{"formula": "herzenbergite (tin monosulfide)", "expt.": "band gap = 1.16 eV (orthorhombic (GeS-type, Pnma), single crystal, 20 K, x-polarised optical absorption)", "xc": "r2SCAN+rVV10", "theoretical bandgap [eV]": 0.98}
{"formula": "MgZnGe", "sg": "P4/nmm", "case": "(111) surface", "xc": "DFT-r2SCAN", "r2SCAN energy change on adsorption of CH4 without dissociation [eV]": -0.07}